MEAM (force field) run on Fe3Ni2 (Immm, #71) (remark: doubtful: it relaxed to a cell whose proportions differ from the given one's by over 8%) finished: compression modulus = 173 GPa [experimental value: Fe0.60Ni0.40 (alloy, Fm-3m): bulk modulus = 129 GPa (paramagnetic-state modulus)]
PBE run on In2AlAs2Sb (Imm2) finished: compression modulus = 50 GPa
EAM (force field) run on PtNi4 (C2/m, #12) finished: compression modulus = 197 GPa
PBE run on Y2Ga2AlInN6 (P1) finished: compression modulus = 142 GPa
CHGNet 0.3.0 (machine-learned potential) run on zinc blende gallium arsenide (F-43m, #216) finished: compression modulus = 14 GPa [experimental value: bulk modulus = 74.8 GPa]
GFN1-xTB (tight binding) run on 3C-germanium carbide finished: compression modulus = 159 GPa
BLYP run on rubidium hexaiodoplatinate (Fm-3m, #225) finished: compression modulus = 13 GPa
SevenNet-l3i5 (machine-learned potential) run on Hf7TiC5 (Cm) finished: compression modulus = 169 GPa